DFT results

At the DFT-PBEsol level, Ag6TaNbS8 (space group P-4m2) shows a formation energy of -0.5 eV per atom. At the DFT-PBEsol level, La3Li2Ga2 (space group C2/m) shows a density of states within about 0.2 eV of the Fermi level of 0.804 states/eV per atom. According to SevenNet-l3i5 (machine-learned potential), In2Ga2SeTe3 (space group R3m) has a formation energy of -0.3 eV per atom. According to DFT-HSE06, Au5NiSb (space group P4/mmm) has a volume of 19 Å³ per atom. At the revPBE0 level, C10F8 (space group P21/c) (at 1.5 GPa) shows a computed smallest direct gap of 4.724 eV. At the DFT-HSE06 level, beta-NaFeO2-type magnesium silicon nitride (+1.6% strain applied along the [001] axis) shows a mean electron effective mass of 0.36 electron masses. According to DFT-r2SCAN, Ni3Fe (space group P63/mmc) has a volume of 11 Å³ per atom. Measurements on Ni3Fe (Pm-3m) find a volume of 11.14 Å³/atom (diffraction). According to DFT (LDA), DyLi2Pb (space group Fm-3m) (lattice fixed to that of DyPd2Pb) has a density of states within about 0.2 eV of the Fermi level of 1.939 states/eV per atom, a mean Fermi velocity of 0.976 10⁵ m/s, a spin polarisation near the Fermi level of -81.17 % and a largest spin moment on one atom of 4.986 μB. According to MACE-MPA-0 (machine-learned potential), Ag4Al3 (space group I4mm) has a volume of 17 Å³ per atom. At the Stillinger-Weber (force field) level, HgS (space group R3m) shows a volume of 25 Å³ per atom. In experiments on HgS (F-43m), the volume is 25.05 Å³/atom (diffraction). According to DFT-PBEsol, CuV3O8 (space group C2/m) (biaxially strained by -1% in the (010) plane) (remark: doubtful) has an energy relative to the unstrained cell of 0.624 meV/atom and a mean in-plane stress, positive in tension of -0.781 GPa. According to DFT-PBEsol, Ni2TlSe2 (space group I4/mmm) has a formation energy of -0.3 eV per atom. At the DFT-PBEsol level, 1:2 ordered perovskite barium nickel niobate (-0.75% strain applied along the [11-20] axis) shows a net magnetic moment of 0.1 μB per atom. Measurements on unstrained Ba3NiNb2O9 (P-3m1) find a saturation moment per atom of 0.1467 μB (polycrystal, in a saturating field, 1.4 K, high-field DC magnetization). According to DFT-PBEsol, MnCo3Ga2 (space group P-3m1) (at 1.5 GPa) has a volume of 11 Å³ per atom. At the DFT-r2SCAN level, Ba7AlBi2O2 (space group I4/mmm) shows a formation energy of -1.5 eV per atom. At the DFT (LDA) level, TaPd5Zn4 (space group P4/mmm) shows a volume of 14 Å³ per atom.